Computed values

compound & space group & system & measured & theory & remark & result \\
\hline
AgGaSTe & Cc, no. 9 & substitutional In on the Ga site (InGa), 1 in 8 & - & r²SCAN & - & theoretical largest spacing between adjacent energy levels near the Fermi level 0.997 eV; theoretical energy of the lowest unoccupied state relative to the highest occupied state 0.997 eV \\
Al$_2$AsSb & Pmc2$_1$, no. 26 & neutral vacant As site (VAs), 64-atom cell & - & HSE06 & - & theoretical largest spacing between adjacent energy levels near the Fermi level 0.629 eV; theoretical energy of the lowest unoccupied state relative to the highest occupied state 0.000 eV \\
CsInBr3 & R-3 & Ge substituting for In (site 1 of 2), 1 in 6 & - & r2SCAN+D3(BJ)-ATM & doubtful: the moment doesn't fit the electron count, so bands are partly filled on this k-mesh & theoretical largest spacing between adjacent energy levels near the Fermi level 0.450 eV; theoretical energy of the lowest unoccupied state relative to the highest occupied state 0.000 eV \\
BaCaLi$_2$P$_2$ & P$\bar{3}$m1, no. 164 & substitutional Sr on the Ba site (SrBa), 1 in 4 & - & LDA & - & theoretical largest spacing between adjacent energy levels near the Fermi level 0.642 eV; theoretical energy of the lowest unoccupied state relative to the highest occupied state 0.642 eV \\
As$_2$Cl$_2$Hg$_3$ & P$\bar{1}$, no. 2 & - & - & HSE06+D3(BJ) & - & theoretical largest spacing between adjacent energy levels near the Fermi level 1.150 eV; theoretical energy of the lowest unoccupied state relative to the highest occupied state 1.150 eV \\
Bi$_2$Se$_2$Te & - & freestanding sheet & - & sX-LDA & - & theoretical largest spacing between adjacent energy levels near the Fermi level 1.178 eV; theoretical energy of the lowest unoccupied state relative to the highest occupied state 1.178 eV \\
ZrS2Br2 & - & neutral S-on-Br antisite in a sheet, 30-atom cell & - & r2SCAN+D3(BJ)-ATM & - & theoretical largest spacing between adjacent energy levels near the Fermi level 1.205 eV; theoretical energy of the lowest unoccupied state relative to the highest occupied state 0.588 eV \\
STe$_3$Zn$_4$ & R3m, no. 160 & substitutional Sb on the Te site (SbTe) (site 2 of 3), 1 in 12 & - & HSE06 & doubtful & theoretical largest spacing between adjacent energy levels near the Fermi level 1.071 eV; total spin moment per cell 0.000 μ_B; highest spin moment of any atom 0.000 μ_B \\
Hg3HfS2Cl6 & P21/c & Te substituting for Cl (site 2 of 3), 1 in 24 & - & r²SCAN & - & theoretical largest spacing between adjacent energy levels near the Fermi level 1.459 eV; theoretical energy of the lowest unoccupied state relative to the highest occupied state 0.838 eV \\
CdIn2O4 & I41/amd & Co substituting for Cd, 1 in 4 & - & HSE06 & doubtful & theoretical largest spacing between adjacent energy levels near the Fermi level 1.879 eV \\
CsRhSe2 & R3m & neutral Cu interstitial, 28-atom cell & - & DD-r2SCANH & - & theoretical largest spacing between adjacent energy levels near the Fermi level 1.002 eV; total spin moment per cell 1 μ_B; highest spin moment of any atom 0.155 μ_B \\
Ga$_6$SeTe$_5$ & - & substitutional Ge on the Ga site (GeGa) (site 2 of 6) in a sheet, 1 in 18 & - & HSE06 & - & theoretical largest spacing between adjacent energy levels near the Fermi level 1.111 eV; theoretical energy of the lowest unoccupied state relative to the highest occupied state 0.000 eV \\
selenium monosulfide & P2$_1$2$_1$2$_1$, no. 19 & substitutional Te on the Se site (TeSe) (site 2 of 2), 1 in 16 & - & LDA & - & theoretical largest spacing between adjacent energy levels near the Fermi level 0.990 eV; theoretical energy of the lowest unoccupied state relative to the highest occupied state 0.990 eV \\
MnO$_4$Pd & P$\bar{1}$, no. 2 & substitutional Cr on the Mn site (CrMn), 1 in 6 & - & HISS & - & theoretical largest spacing between adjacent energy levels near the Fermi level 2.046 eV; theoretical energy of the lowest unoccupied state relative to the highest occupied state 2.046 eV; total spin moment per cell 1 μ_B; highest spin moment of any atom 2.690 μ_B \\
As$_3$Mg$_2$PSi$_2$ & C2, no. 5 & - & - & HSE06 & - & theoretical largest spacing between adjacent energy levels near the Fermi level 1.837 eV; theoretical energy of the lowest unoccupied state relative to the highest occupied state 1.837 eV \\
LiNbO3-type lithium tantalate & - & substitutional Ag on the Ta site (AgTa), 1 in 14 & undoped LiTaO3 (R3c): band gap 4.53 eV (powder, diffuse reflectance) & HSE06 & - & theoretical largest spacing between adjacent energy levels near the Fermi level 2.937 eV; theoretical energy of the lowest unoccupied state relative to the highest occupied state 2.479 eV \\
CdCu$_2$GeS$_3$Se & Cm, no. 8 & substitutional Bi on the Cd site (BiCd), 1 in 4 & - & r2SCAN-L & - & theoretical largest spacing between adjacent energy levels near the Fermi level 0.501 eV; theoretical energy of the lowest unoccupied state relative to the highest occupied state 0.000 eV \\
alpha-nickel molybdate & C2/m, no. 12 & substitutional Au on the Mo site (AuMo) (site 2 of 2), 1 in 4 & undoped NiMoO4 (monoclinic alpha-NiMoO4, C2/m): band gap 2.35 eV (powder, UV-Vis absorption) & DSH & - & theoretical largest spacing between adjacent energy levels near the Fermi level 1.049 eV; theoretical energy of the lowest unoccupied state relative to the highest occupied state 1.049 eV; total spin moment per cell 7 μ_B; highest spin moment of any atom 1.826 μ_B \\
Ag$_3$C$_6$CoN$_6$ & P$\bar{3}$1m, no. 162 & - & - & LDA & - & theoretical largest spacing between adjacent energy levels near the Fermi level 3.213 eV; theoretical energy of the lowest unoccupied state relative to the highest occupied state 3.213 eV \\
thortveitite-type In2Ge2O7 & C2/m & Sr substituting for In, 1 in 6 & undoped In2Ge2O7 (C2/m): band gap 4.43 eV & HSE06 & doubtful: the cell's symmetry or starting geometry may have kept it from a lower structure & theoretical largest spacing between adjacent energy levels near the Fermi level 2.360 eV; theoretical energy of the lowest unoccupied state relative to the highest occupied state 2.360 eV; highest spin moment of any atom 0.670 μ_B \\
CFO$_3$Tl$_3$ & P6$_3$/m, no. 176 & substitutional Ge on the C site (GeC), 1 in 4 & - & r2SCANh & - & theoretical largest spacing between adjacent energy levels near the Fermi level 3.425 eV; theoretical energy of the lowest unoccupied state relative to the highest occupied state 3.425 eV \\
potassium tantalate & C2/m, no. 12 & substitutional Ti on the Ta site (TiTa) (5-fold site), 25% Ti & undoped KTaO3 (cubic perovskite, Pm-3m): band gap 3.57 eV (electroreflectance) & HSE06 & - & theoretical largest spacing between adjacent energy levels near the Fermi level 3.684 eV; theoretical energy of the lowest unoccupied state relative to the highest occupied state 1.288 eV; total spin moment per cell 1 μ_B; highest spin moment of any atom 0.374 μ_B \\
Cd$_2$Pb$_6$SeTe$_7$ & Pm, no. 6 & neutral antisite Pb on the Cd sublattice (PbCd) (next to 6 Te), 32-atom cell & - & GW (G0W0@r2SCAN) & - & theoretical largest spacing between adjacent energy levels near the Fermi level 1.032 eV; theoretical energy of the lowest unoccupied state relative to the highest occupied state 1.032 eV \\
HfZr4Se10 & C2/m & Cl substituting for Se (site 3 of 5), 1 in 30 & - & rVV10 & - & theoretical largest spacing between adjacent energy levels near the Fermi level 0.349 eV; theoretical energy of the lowest unoccupied state relative to the highest occupied state 0.000 eV \\
CaO$_4$Sr$_3$ & Cmmm, no. 65 & substitutional P on the O site (PO) (next to 2 Ca and 4 Sr), 1 in 16 & - & PBEsol & - & theoretical largest spacing between adjacent energy levels near the Fermi level 1.859 eV; theoretical energy of the lowest unoccupied state relative to the highest occupied state 0.000 eV \\
Mg3Sc2SiO8 & Cm & neutral Mg vacancy (site 2 of 3), 28-atom cell & - & HSE06 & - & theoretical largest spacing between adjacent energy levels near the Fermi level 3.423 eV; theoretical energy of the lowest unoccupied state relative to the highest occupied state 1.744 eV; total spin moment per cell 2 μ_B; highest spin moment of any atom 0.802 μ_B \\
AsSbTe$_3$ & Pnma, no. 62 & substitutional I on the Te site (ITe) (next to 1 As and 2 Sb), 1 in 24 & - & HSE06+D3(BJ) & - & theoretical largest spacing between adjacent energy levels near the Fermi level 0.309 eV; theoretical energy of the lowest unoccupied state relative to the highest occupied state 0.000 eV \\
ScIn5N6 & P3m1 & - & - & HSE06 & - & theoretical largest spacing between adjacent energy levels near the Fermi level 1.210 eV; theoretical energy of the lowest unoccupied state relative to the highest occupied state 1.210 eV \\
TlBr & P63/mmc & - & TlBr (cubic, Pm-3m): band gap 2.68 eV (298 K) & HSE06 & - & theoretical largest spacing between adjacent energy levels near the Fermi level 2.758 eV; theoretical energy of the lowest unoccupied state relative to the highest occupied state 2.758 eV \\
cation-ordered rocksalt lithium orthoniobate & - & substitutional Zn on the Li site (ZnLi), 1 in 12 & - & PBEsol & - & theoretical largest spacing between adjacent energy levels near the Fermi level 2.795 eV; theoretical energy of the lowest unoccupied state relative to the highest occupied state 0.098 eV \\
Au$_2$BaS$_3$SeSi & P1, no. 1 & - & - & PBEsol & - & theoretical largest spacing between adjacent energy levels near the Fermi level 0.734 eV; theoretical energy of the lowest unoccupied state relative to the highest occupied state 0.734 eV \\
CoLa$_2$O$_6$Pt & P2$_1$/c, no. 14 & neutral H interstitial (H$_\text{i}$), 40-atom cell & - & HSE06 & - & theoretical largest spacing between adjacent energy levels near the Fermi level 0.931 eV; theoretical energy of the lowest unoccupied state relative to the highest occupied state 0.931 eV; total spin moment per cell 11 μ_B; highest spin moment of any atom 2.643 μ_B \\